Simulation summary

According to SevenNet-0 (machine-learned potential), tetragonal Hf$_{2}$PtH$_{2}$ [I4/mmm, no. 139] has a cell volume per atom of 13.1 A^3/atom.
At the DFT (PBEsol) level, orthorhombic BeGePAs [I2$_{1}$2$_{1}$2$_{1}$, no. 24] shows a cell volume per atom of 18.4 A^3/atom.
According to BEEF-vdW, trigonal Al$_{3}$N$_{2}$As [P3m1, no. 156] has a cell volume per atom of 14.0 A^3/atom.
At the r2SCAN meta-GGA level, Zn₃SSeTe [Imm2, orthorhombic] shows a cell volume per atom of 23.5 A^3/atom.
According to HISS, monoclinic Al$_{2}$In$_{2}$PAsSb$_{2}$ [Cm, no. 8] (-0.5% axial strain in the [100] direction) has a cell volume per atom of 27.4 A^3/atom.
At the HSE06 hybrid DFT level, tetragonal molybdenum(IV) oxide shows a cell volume per atom of 11.3 A^3/atom. In experiments on it, the volume is 11.02 Å³/atom (diffraction).
According to vdW-DF-C09, monoclinic TiVMoTe$_{6}$ [Cm, no. 8] has a cell volume per atom of 25.0 A^3/atom.
At the DFT-LDA level, Ca2Mg2PAsI2 [P2/m] shows a cell volume per atom of 26.1 A^3/atom.
According to rev-vdW-DF2, monoclinic Hf$_{2}$SnS$_{4}$TeSe [Cm, no. 8] has a cell volume per atom of 25.2 A^3/atom.
At the HSE06 hybrid DFT level, orthorhombic Cd$_{2}$ZnSeTe$_{2}$ [Cmc2$_{1}$, no. 36] shows a cell volume per atom of 30.8 A^3/atom.
At the PET-OMat-S (machine-learned potential) level, zinc-blende mercury(II) selenide [F$\bar{4}$3m, no. 216] (biaxial ε$_{∥}$ = -1%, (111) plane) shows a cell volume per atom of 30.4 A^3/atom. In the lab, unstrained HgSe (F-43m) shows a volume of 28.15 Å³/atom (diffraction).
At the DFT (PBEsol) level, Hf3TiIn [Imm2] (+2% uniaxial strain along [100]) shows a cell volume per atom of 20.6 A^3/atom.
At the r²SCAN+SOC level, tetragonal Cs$_{4}$H$_{3}$F [I4/mmm, no. 139] shows a cell volume per atom of 30.7 A^3/atom.
At the HSE06 hybrid DFT level, LaAlSeS [Pm] (+0.8% biaxial strain in the (001) plane) shows a cell volume per atom of 23.9 A^3/atom.
According to DFT (PBEsol), triclinic Pd$_{2}$AgZn [P$\bar{1}$, no. 2] has a cell volume per atom of 14.7 A^3/atom.
At the r2SCAN meta-GGA level, tetragonal Sc$_{2}$CuO$_{4}$ [P4/ncc, no. 130] (remark: not the ground state) shows a cell volume per atom of 11.2 A^3/atom.
At the HSE06 hybrid DFT level, Hf2Ti2O [P4/mmm] shows a cell volume per atom of 16.1 A^3/atom.
At the HSE06 hybrid DFT level, tetragonal Rb$_{2}$AgNbO$_{4}$ [I$\bar{4}$, no. 82] shows a cell volume per atom of 20.0 A^3/atom.
According to r2SCAN meta-GGA, hexagonal WC [P-6m2] (-1.5% biaxial strain in the (11-20) plane) has a cell volume per atom of 10.2 A^3/atom. As measured, unstrained WC (P-6m2) has a volume of 10.38 Å³/atom (diffraction).
According to PET-OMAD-S (machine-learned potential), orthorhombic niobium dioxide fluoride [Imma, no. 74] has a cell volume per atom of 15.2 A^3/atom.
At the optB88-vdW level, tetragonal VRe$_{2}$ [I4/mmm, no. 139] shows a cell volume per atom of 14.4 A^3/atom.
At the DFT (PBEsol) level, cubic Y$_{3}$InN [Pm$\bar{3}$m, no. 221] shows a cell volume per atom of 21.6 A^3/atom.
At the DFT (PBEsol) level, CsC2O2 [C2/m] shows a cell volume per atom of 18.7 A^3/atom.
At the HSE06 hybrid DFT level, monoclinic InGa$_{3}$Al$_{2}$Sb$_{6}$ [Cm, no. 8] shows a cell volume per atom of 30.1 A^3/atom.
At the DFT (PBEsol) level, trigonal CaInSiH [P3m1, no. 156] shows a cell volume per atom of 19.1 A^3/atom.
At the r²SCAN+rVV10 level, tetragonal LaTi$_{2}$Ni [P4/mmm, no. 123] shows a cell volume per atom of 18.5 A^3/atom.
At the rVV10 level, As2OSeS [P1] (-1.6% biaxial strain in the (010) plane) shows a cell volume per atom of 21.6 A^3/atom.
According to r²SCAN+SOC, trigonal In$_{4}$Al$_{2}$PSb$_{5}$ [P3m1, no. 156] (biaxial ε$_{∥}$ = +1.5%, (0001) plane) has a cell volume per atom of 32.3 A^3/atom.
At the PET-MAD-S 1.6 (machine-learned potential) level, tetragonal TiAuGa$_{2}$ [P4/mmm, no. 123] shows a cell volume per atom of 15.8 A^3/atom.
According to SevenNet-l3i5 (machine-learned potential), rhombohedral CsICl$_{6}$ [R$\bar{3}$m, no. 166] has a cell volume per atom of 38.8 A^3/atom.
At the SOGGA level, tetragonal Hf$_{3}$Ru$_{2}$Ni [P4/mmm, no. 123] shows a cell volume per atom of 16.0 A^3/atom.
According to DFT (PBEsol), Mg2CdHgZnS5 [Cm] has a cell volume per atom of 22.7 A^3/atom.